rock-salt BaTe, neutral hydrogen at an interstitial site, periodic cell with 32 atoms by r2SCAN -> calculated largest gap near E$_F$ 0.960 eV, calculated highest occupied to lowest unoccupied eigenvalue gap 0.671 eV
ordered InP$_{0.6}$As$_{0.4}$ [Cm, no. 8], silicon on the arsenic site (site 1 of 2), Si doping level: 16.7% by r2SCAN+rVV10 -> calculated largest gap near E$_F$ 0.557 eV, calculated highest occupied to lowest unoccupied eigenvalue gap 0.000 eV; vs measured: InP0.6As0.4 (alloy, F-43m): band gap = 0.93 eV (film, 4 K, photoluminescence)
ordered W$_{0.5}$Mo$_{0.5}$Se$_2$ [P-6m2, no. 187], neutral selenium vacancy (next to 3 W), periodic cell with 24 atoms by LDA -> calculated largest gap near E$_F$ 0.517 eV, calculated highest occupied to lowest unoccupied eigenvalue gap 0.517 eV; vs measured: W0.5Mo0.5Se2 (monolayer, P63/mmc): optical gap = 1.57 eV (monolayer, 300 K, photoluminescence)
HfSiO$_4$ [F-43m, no. 216] by HSE06 -> calculated largest gap near E$_F$ 6.284 eV, calculated highest occupied to lowest unoccupied eigenvalue gap 6.284 eV; vs measured: HfSiO4 (amorphous): band gap = 6.0 eV
PbCdI4 [P3m1] by LDA -> calculated largest gap near E$_F$ 1.763 eV, calculated highest occupied to lowest unoccupied eigenvalue gap 1.763 eV
stannite CuZn$_2$GaSe$_4$, magnesium on the copper site, sublattice concentration 1/4 by PBE -> calculated largest gap near E$_F$ 0.567 eV, calculated highest occupied to lowest unoccupied eigenvalue gap 0.000 eV
Cs2ClI [R-3m], neutral Cl interstitial, 28-atom cell by LDA -> calculated largest gap near E$_F$ 3.438 eV, calculated highest occupied to lowest unoccupied eigenvalue gap 0.000 eV
GaAl$_2$F$_9$ [Cmmm, no. 65] by LDA (VWN) -> calculated largest gap near E$_F$ 5.878 eV, calculated highest occupied to lowest unoccupied eigenvalue gap 5.878 eV
MoSeTe [P-6m2, no. 187] by rev-vdW-DF2 -> calculated largest gap near E$_F$ 0.560 eV, calculated highest occupied to lowest unoccupied eigenvalue gap 0.560 eV
In$_2$Al$_4$NP$_5$ [P1, no. 1], neutral antisite phosphorus on the aluminum sublattice (site 3 of 4), periodic cell with 24 atoms by r2SCANh -> calculated largest gap near E$_F$ 0.419 eV, calculated highest occupied to lowest unoccupied eigenvalue gap 0.000 eV, net spin magnetisation per cell 0.000 μB, maximum atom-resolved spin moment 0.000 μB
ordered MgS$_{0.5}$Se$_{0.5}$ [R3m, no. 160], neutral magnesium vacancy (next to 1 S and 3 Se), periodic cell with 32 atoms by WC -> calculated largest gap near E$_F$ 2.018 eV, calculated highest occupied to lowest unoccupied eigenvalue gap 0.233 eV
ordered Sn$_{0.125}$Si$_{0.875}$C [Cm, no. 8], neutral silicon vacancy (site 5 of 7), periodic cell with 32 atoms by HSE06@PBE -> calculated largest gap near E$_F$ 0.932 eV, calculated highest occupied to lowest unoccupied eigenvalue gap 0.616 eV